B3LYP run on Ba4Ge3S9Cl2 (P63), on the r2SCAN+rVV10 structure finished: theoretical band gap = 4.04 eV [experiment: band gap = 2.91 eV (hexagonal)]
G0W0@r2SCAN run on CsGeI3 (R3m, rhombohedral), structure relaxed with r2SCAN+rVV10 finished: theoretical band gap = 1.44 eV [experiment: band gap = 1.6 eV]
HSE run on CuSO4·5H2O (P-1), on the r2SCAN+rVV10 structure finished: theoretical band gap = 4.64 eV
G0W0@HSE06 run on Li2ZnGe (F-43m, cubic), with r2SCAN cell and atomic positions finished: theoretical band gap = 0.46 eV
an optimally tuned hybrid with spin-orbit coupling run on LaPO4 (P21/c, monoclinic), with r2SCAN cell and atomic positions finished: theoretical band gap = 9.00 eV [experiment: band gap = 8.7 eV]
r²SCAN run on AgBiP2Se6 (R-3, rhombohedral) finished: theoretical band gap = 1.71 eV [experiment: band gap = 1.6 eV (an indirect gap, at 20 K, by optical transmission, on a thin flake)]
LAK run on NaInTe2 (I4/mcm, tetragonal), structure relaxed with r2SCAN+rVV10 finished: theoretical band gap = 1.21 eV
HSE run on rock-salt KF finished: theoretical band gap = 8.10 eV [experiment: band gap = 10.7 eV (rocksalt)]
SCAN run on tistarite (Ti2O3) finished: theoretical band gap = 0.00 eV [experiment: band gap = 0.2 eV (corundum, optical conductivity)]
r2SCAN0 run on CdCl2-type CoCl2 (R-3m) finished: theoretical band gap = 5.80 eV [experiment: optical gap = 3.35 eV (single crystal, charge-transfer absorption edge)]
HSE06 with spin-orbit coupling run on rock-salt PbTe (Fm-3m, cubic), structure relaxed with r2SCAN+rVV10 finished: theoretical band gap = 0.19 eV [experiment: band gap = 0.19 eV (rock salt, 4 K, earlier experiment)]
LC-ωPBE run on K2AgIn3Se6 (C2/c, monoclinic), structure relaxed with r2SCAN+rVV10 finished: theoretical band gap = 6.72 eV
PBE0 run on Ba8Sn4S15 (Pca21, orthorhombic), structure relaxed with r2SCAN+rVV10 finished: theoretical band gap = 3.53 eV [experiment: band gap = 2.31 eV (orthorhombic)]
DD-r2SCANH with spin-orbit coupling run on P2Se5 (P21/c), on the r2SCAN+rVV10 structure finished: theoretical band gap = 2.19 eV
HSEsol run on Tl6SI4 (P4/mnc, tetragonal) finished: theoretical band gap = 1.93 eV [experiment: band gap = 2.04 eV]
GGA-PBE run on BaSm2CuO5 (Pnma, orthorhombic) (remark: 4f levels left out) finished: theoretical band gap = 0.85 eV
r2SCAN0 run on Rb3Ti3O(PO4)3(P2O7) (Pca21) finished: theoretical band gap = 5.53 eV [experiment: band gap = 3.54 eV (orthorhombic, UV-Vis diffuse reflectance)]
r2SCAN with spin-orbit coupling run on antifluorite K2Se (Fm-3m), on the r2SCAN+rVV10 structure finished: theoretical band gap = 2.50 eV
B3LYP run on cubic Hf3N4 finished: theoretical band gap = 2.46 eV [experiment: band gap = 2.05 eV (soft X-ray absorption and emission spectroscopy)]
HSE run on Rb2Zn3(SeO3)4 (P21/c, monoclinic) finished: theoretical band gap = 5.67 eV
TASK run on NaAsS2 (P21/c, monoclinic), with r2SCAN cell and atomic positions finished: theoretical band gap = 1.98 eV [experiment: band gap = 2.23 eV]
HSE06 with spin-orbit coupling run on NbI5 (P-1, triclinic), structure relaxed with r2SCAN+rVV10 finished: theoretical band gap = 0.99 eV [experiment: NbI5 (phase not stated): band gap = 1.0 eV]
HSE06 with spin-orbit coupling run on monoclinic NiP2, with r2SCAN cell and atomic positions finished: theoretical band gap = 1.09 eV [experiment: optical gap = 0.73 eV (298 K)]
HSEsol run on Ce15B8N25 (R-3c, rhombohedral) finished: theoretical band gap = 0.42 eV
r2SCAN-L run on CrF3 (R-3c, rhombohedral) finished: theoretical band gap = 2.51 eV
LDA run on TaCl5 (C2/m, monoclinic) finished: theoretical band gap = 2.59 eV
r2SCANh run on Sr3Cr2O8 (R-3m, rhombohedral) finished: theoretical band gap = 1.50 eV
B3LYP run on RbPSe6 (Pca21, orthorhombic), structure relaxed with r2SCAN+rVV10 (remark: it relaxed far from the starting structure) finished: theoretical band gap = 3.03 eV
PBE0 run on sulvanite Cu3NbS4 (P-43m) finished: theoretical band gap = 3.40 eV
rVV10 run on rock-salt RbF finished: theoretical band gap = 5.31 eV [experiment: band gap = 10.0 eV (cubic NaCl)]
HSEsol run on tetragonal TlInTe2 finished: theoretical band gap = 0.83 eV [experiment: band gap = 0.86 eV (indirect)]
r2SCAN0 run on MnI2 (P-3m1), on the r2SCAN+U+rVV10 structure finished: theoretical band gap = 4.56 eV [experiment: MnI2 (P-3m1): band gap = 4.4 eV (film, 1 layer, scanning tunnelling microscopy and spectroscopy)]